Simulation summary

monoclinic Y2ZrO5 in P2_1/c
functional: HSE06
calculated min. direct gap: 6.15 eV

orthorhombic strontium zinc oxide in Pnma
functional: HSE06
calculated min. direct gap: 3.89 eV
experiment: SrZnO2 (Pnma): band gap = 3.95 eV (nanostructure, optical absorption edge)

monoclinic Mg2GeSiN4 in Pc
functional: HSE06
calculated min. direct gap: 5.11 eV
calculated E_g (with SOC): 4.91 eV
mass per unit volume: 3.83 g/cm³
E_compound − E_competing phases: 3 meV per atom

tetragonal BaGaAlTe4 in P4/nbm
functional: HSE06
calculated min. direct gap: 1.67 eV

tetragonal Nb2MoO6 in P4_2/mnm
functional: HSE06
calculated min. direct gap: 0.90 eV

monoclinic Cu2CdSnSeS3 in Cm
functional: r²SCAN
calculated min. direct gap: 0.23 eV

monoclinic platinum(II) sulfate in C2/c
functional: HSE06
calculated min. direct gap: 3.76 eV
calculated E_g (with SOC): 3.67 eV
mass per unit volume: 5.34 g/cm³
E_compound − E_competing phases: 18 meV per atom

Er(OH)Se in P21/m
functional: HSE06
remark: 4f levels left out
calculated min. direct gap: 3.77 eV

orthorhombic CsBiHgTe3 in Cmcm
functional: HSE06
calculated min. direct gap: 1.15 eV

LaCuSe2 in P21/c
functional: HSE06
calculated min. direct gap: 1.73 eV
calculated E_g (with SOC): 1.66 eV

rhombohedral GaAlO3 in R32
functional: HSE06
calculated min. direct gap: 6.24 eV
experiment: GaAlO3 (alloy, R-3c): band gap = 6.45 eV (film, XPS energy-loss onset)

indium antimonide-I
functional: HSE06+D3
calculated min. direct gap: 0.61 eV
calculated E_g (with SOC): 0.35 eV
mass per unit volume: 5.88 g/cm³
E_compound − E_competing phases: -110 meV per atom
experiment: band gap = 0.18 eV (cubic, 300 K), band gap = 0.18 eV (zincblende, 298 K), density = 5.775 g/cm³ (cubic, 300 K)

rhombohedral Cs6SeI4 in R-3c
functional: HSE06
calculated min. direct gap: 2.77 eV

hexagonal TmHI2 in P6_3/mmc
functional: HSE06
remark: 4f levels left out
calculated min. direct gap: 4.01 eV
calculated E_g (with SOC): 3.48 eV

Ag2ZnSiSe4 in I-4
functional: HSE06
calculated min. direct gap: 1.98 eV

orthorhombic Rb2AgNbTe4 in Fddd
functional: HSE06
calculated min. direct gap: 1.92 eV